| crystal | symmetry | system | functional | remark | result | observed |
|---|---|---|---|---|---|---|
| Fe3In2 | R-3m | +1% biaxial strain in the (0001) plane | DFT-PBEsol | - | electronic density of states near the Fermi level (within about 0.2 eV) 0.859 states/eV per atom; spin polarization near E_F -49.21 %; largest on-site spin moment 2.055 μ_B; energy relative to the unstrained structure 2.328 meV atom⁻¹; average in-plane normal stress (+ tensile, − compressive) 2.496 GPa | - |
| Sb₂SiZn | No. 123 | at the lattice parameters of ZnSiBi₂ | PBE+SOC | - | electronic density of states near the Fermi level (within about 0.2 eV) 0.519 states/eV per atom | - |
| AuNiPdSn | P3m1 | - | DFT (LDA) | doubtful | electronic density of states near the Fermi level (within about 0.2 eV) 0.576 states/eV per atom | - |
| CsCl-type LiMg | - | - | DFT-r2SCAN | - | electronic density of states near the Fermi level (within about 0.2 eV) 0.385 states/eV per atom; average Fermi velocity 9.623 10⁵ m/s | - |
| GdNi₅ | No. 191 | +1.5% uniaxial deformation along [112̄0] | LDA+U | - | electronic density of states near the Fermi level (within about 0.2 eV) 1.140 states/eV per atom; spin polarization near E_F 16.13 %; largest on-site spin moment 6.937 μ_B | - |
| MoS₂Se₂V | No. 156 | - | DFT (LDA) | doubtful: the average over energy may be far from the value at the Fermi level itself, and can even change the other way | electronic density of states near the Fermi level (within about 0.2 eV) 0.562 states/eV per atom; spin polarization near E_F -24.52 % | - |
| nickeline (nickel monoarsenide) | No. 194 | at a pressure of 10 GPa | r2SCAN+rVV10 | - | electronic density of states near the Fermi level (within about 0.2 eV) 0.418 states/eV per atom; average Fermi velocity 6.877 10⁵ m/s | - |
| Ni₃PtSi₄ | No. 146 | ε_biax = -4.5% in the (0001) plane | DFT-PBEsol | - | electronic density of states near the Fermi level (within about 0.2 eV) 0.441 states/eV per atom; energy relative to the unstrained structure 33.25 meV atom⁻¹; average in-plane normal stress (+ tensile, − compressive) -9.761 GPa | - |
| Al₆TaTi₂ | No. 21 | - | DFT-r2SCAN | - | electronic density of states near the Fermi level (within about 0.2 eV) 0.993 states/eV per atom | - |
| rock-salt aluminium arsenide | No. 225 | - | DFT-PBEsol | - | electronic density of states near the Fermi level (within about 0.2 eV) 0.395 states/eV per atom; average Fermi velocity 7.580 10⁵ m/s | - |
| AgCo | No. 187 | - | DFT-PBE | - | electronic density of states near the Fermi level (within about 0.2 eV) 1.044 states/eV per atom; average Fermi velocity 3.259 10⁵ m/s; spin polarization near E_F -71.05 %; largest on-site spin moment 1.827 μ_B | - |
| PbSc₂Zn | No. 123 | +4.5% uniaxial deformation along [100] | DFT-PBE | - | electronic density of states near the Fermi level (within about 0.2 eV) 0.693 states/eV per atom; average Fermi velocity 2.991 10⁵ m/s | - |
| Al₃Cr | No. 221 | at the lattice parameters of CrIr₃ | DFT-PBEsol | - | electronic density of states near the Fermi level (within about 0.2 eV) 0.435 states/eV per atom; average Fermi velocity 5.170 10⁵ m/s; spin polarization near E_F -4.67 %; largest on-site spin moment 2.227 μ_B | - |
| SnP | I4mm | -3% biaxial strain in the (001) plane | DFT-PBE | - | electronic density of states near the Fermi level (within about 0.2 eV) 0.239 states/eV per atom; average Fermi velocity 13.53 10⁵ m/s; energy relative to the unstrained structure 25.94 meV atom⁻¹; average in-plane normal stress (+ tensile, − compressive) -6.461 GPa | - |
| Co₆NbTa | No. 123 | at a pressure of 8 GPa | DFT-PBE | - | electronic density of states near the Fermi level (within about 0.2 eV) 0.940 states/eV per atom | - |
| TiNbCu3 | I4mm | - | DFT (LDA) | - | electronic density of states near the Fermi level (within about 0.2 eV) 0.666 states/eV per atom; largest on-site spin moment 0.000 μ_B | - |
| Ni₂SbV | No. 225 | - | DFT-PBE | - | electronic density of states near the Fermi level (within about 0.2 eV) 1.066 states/eV per atom; average Fermi velocity 2.027 10⁵ m/s; spin polarization near E_F 57.67 %; largest on-site spin moment 1.432 μ_B | - |
| SnC | P63/mmc | on the lattice of TiC | WC | - | electronic density of states near the Fermi level (within about 0.2 eV) 0.181 states/eV per atom; average Fermi velocity 5.686 10⁵ m/s | - |
| NbO₄Zr | No. 123 | shear strain of +2.25% between the [110] and [001] directions | DFT-r2SCAN | - | electronic density of states near the Fermi level (within about 0.2 eV) 0.737 states/eV per atom | - |
| C₂Pb₃Si | No. 156 | at a pressure of 0.5 GPa | DFT (LDA) | - | electronic density of states near the Fermi level (within about 0.2 eV) 0.282 states/eV per atom | - |
| PdCoNi6 | P4/mmm | - | DFT-PBEsol | - | electronic density of states near the Fermi level (within about 0.2 eV) 1.359 states/eV per atom; spin polarization near E_F -74.04 %; largest on-site spin moment 1.812 μ_B | - |
| Ni (nickel) | No. 225 | ε_biax = -1.5% in the (111) plane | DFT-r2SCAN | - | electronic density of states near the Fermi level (within about 0.2 eV) 1.238 states/eV per atom; average Fermi velocity 3.524 10⁵ m/s; spin polarization near E_F -77.11 %; largest on-site spin moment 0.717 μ_B | unstrained Ni (Fm-3m): ordered moment = 0.6 μB (for Ni, reduced to saturation at 0 K) |
| B27 iron monoboride | - | ε_biax = -1% in the (001) plane | DFT-r2SCAN | - | electronic density of states near the Fermi level (within about 0.2 eV) 0.564 states/eV per atom; spin polarization near E_F -41.24 %; largest on-site spin moment 2.061 μ_B | unstrained FeB (Pnma): ordered moment = 1.1 μB (for Fe, 4 K, magnetisation) |
| N₂RuSn | No. 160 | - | r2SCAN+rVV10 | - | electronic density of states near the Fermi level (within about 0.2 eV) 0.376 states/eV per atom; average Fermi velocity 2.666 10⁵ m/s | - |
| Ga₃In₂Zr₃ | No. 187 | - | DFT (LDA) | - | electronic density of states near the Fermi level (within about 0.2 eV) 0.591 states/eV per atom | - |
| fcc iridium | No. 225 | - | DFT (LDA) | - | electronic density of states near the Fermi level (within about 0.2 eV) 0.891 states/eV per atom; average Fermi velocity 8.073 10⁵ m/s; polycrystalline shear modulus in the Voigt-Reuss-Hill approximation 247.2 GPa; aggregate Young's modulus Y (VRH) 616.5 GPa; elastic constant C11 667.5 GPa; elastic constant C12 275.4 GPa | shear modulus = 221 GPa (fcc), Young's modulus = 520 GPa (polycrystal, annealed), C11 = 580 GPa (single crystal, 300 K), C12 = 242 GPa (fcc, 298 K) |
| GeSiW | No. 107 | ε_biax = -3% in the (001) plane | DFT-PBE | - | electronic density of states near the Fermi level (within about 0.2 eV) 0.204 states/eV per atom; average Fermi velocity 5.127 10⁵ m/s | - |
| Fe5Co4Ni | R-3m | +2.25% biaxial strain in the (0001) plane, other dimensions held | DFT-PBEsol | doubtful: the average over energy may be far from the value at the Fermi level itself, and can even change the other way | electronic density of states near the Fermi level (within about 0.2 eV) 1.024 states/eV per atom; spin polarization near E_F -70.18 % | - |
| Au₂CoNiSn₄ | No. 10 | ε_biax = +1% in the (100) plane | DFT (LDA) | - | electronic density of states near the Fermi level (within about 0.2 eV) 0.509 states/eV per atom | - |
| Co₄HfNbSi₄ | No. 65 | - | DFT-PBE | - | electronic density of states near the Fermi level (within about 0.2 eV) 0.498 states/eV per atom | - |
| Ti3NiSi4 | Pm | +1% uniaxial strain along [010] | DFT (LDA) | - | electronic density of states near the Fermi level (within about 0.2 eV) 0.483 states/eV per atom; energy relative to the unstrained structure 0.227 meV atom⁻¹; uniaxial stress σ (positive in tension) 0.605 GPa | - |
| L12-ordered Fe₃Pt | - | - | DFT-r2SCAN | - | electronic density of states near the Fermi level (within about 0.2 eV) 0.945 states/eV per atom; average Fermi velocity 3.310 10⁵ m/s; spin polarization near E_F -72.44 %; largest on-site spin moment 2.977 μ_B | ordered moment = 2.7 μB (ordered fcc, for Fe) |